Debye temperature: theory against experiment

TlGaTe2 (I4/mcm). Calculations give 159.6 K with GGA-PBEsol, 149 K with r²SCAN, 148 K with optB88-vdW, 136.1 K with GGA-PBE and 146 K with PBE0. Experiment gives 155 K (TlSe type).

LaZn11 (I41/amd). Calculations give 363 K with r²SCAN. In the lab it is 353 K (single crystal, calorimetric, relaxation calorimetry).

AgInTe2 (I-42d). Calculations give 137 K with PET-MAD-S 1.6+D3(BJ) (machine-learned potential), 164.8 K with DFT-LDA, 157.2 K with GGA-PBE, 162 K with GGA-PBEsol and 161.6 K with r²SCAN. Measurements give 156 K (chalcopyrite, calorimetric, 0 K value, low-temperature specific heat) and 155.9 K (extrapolated to 0 K).

A15 Nb3Sn. Calculations give 257 K with vdW-DF-cx, 225 K with optB88-vdW, 235 K with GGA-PBE, 265 K with DFT-LDA and 119 K with PBE0. Measurements give 228 K (calorimetric, low-temperature limit), 234 K (polycrystal, 98.3% dense, calorimetric, T^3 term of the normal-state heat capacity below 22 K), 230 K and 233.7 K (A15, partly tetragonal below about 40 K, 0 K, calorimetric, relaxation calorimetry).

KAlSi3O8 (P-1). Calculations give 457 K with r²SCAN, from the elastic constants and 480 K with r²SCAN. In the lab it is 551 K (microcline, from elastic constants).

RuSb (Pnma). Calculations give 309 K with r²SCAN. Measurements give 212 K (calorimetric).

Nb2SnC MAX phase (P63/mmc). Calculations give 420 K with r²SCAN. Measurements give 324 K (calorimetric, heat capacity at 4-15 K) and 380 K (211 MAX phase, calorimetric).

CsOs2O6 (Fd-3m). Calculations give 449 K with GGA-PBE, 457 K with r²SCAN, 458 K with GGA-PBEsol, 444 K with revPBE and 464 K with DFT-LDA. In the lab it is 232 K (β-pyrochlore).

Nb2PdS5 (C2/m). Calculations give 253 K with r²SCAN. Measurements give 251.7 K (polycrystal, calorimetric, nominal composition, Pd content may deviate, low-temperature specific heat).

AlB2-type MgB2 (P6/mmm). Calculations give 1052 K with GGA-PBEsol, 1068 K with r²SCAN, 1089 K with r²SCAN0, 1067 K with PBE0 and 958 K with BLYP. Measurements give 1050 K (calorimetric, specific heat), 920 K (calorimetric, effective value from 300 K specific heat), 750 K (calorimetric, from zero-field background analysis, specific heat) and 965 K (polycrystal, calorimetric).

BeAl2O4 (Pnma). Calculations give 1088 K with r²SCAN. Measurements give 1072.1 K (olivine, 298 K, from elastic constants, ultrasonic pulse).

C40 TaSi2 (P6422). Calculations give 549.2 K with GGA-PBEsol, 504.8 K with PET-OMAD-S (machine-learned potential), 509.8 K with PET-OMat-S (machine-learned potential), 558.4 K with r²SCAN and 564.1 K with HSE. In the lab it is 552 K (from elastic constants, resonant ultrasound) and 465 K (calorimetric, low-temperature specific heat).

cotunnite-type ThS2. Calculations give 267 K with r²SCAN. Measurements give 380 K (PbCl2 type, calorimetric, derived from heat capacity at 51 to 298 K).

UIr3 (Pm-3m). Calculations give 333.6 K with r²SCAN, 333.3 K with PET-OMat-S (machine-learned potential), 335.9 K with GGA-PBEsol, 355.3 K with HSE and 338.9 K with DFT-LDA. In the lab it is 293 K (AuCu3 type, polycrystal, calorimetric, low-temperature specific heat).

corundum-type V2O3 (R-3c). Calculations give 747 K with GGA-PBEsol, 657 K with r²SCAN, 674 K with GGA-PBE, 711 K with DFT-LDA and 685 K with PBE0. In the lab it is 580 K and 625.2 K (α-Al2O3 type (trigonal), single crystal, 298 K, from elastic constants, from Hill average moduli, ultrasonic pulse).

LaPt4Ge12 (Im-3). Calculations give 202 K with r²SCAN. Measurements give 209 K.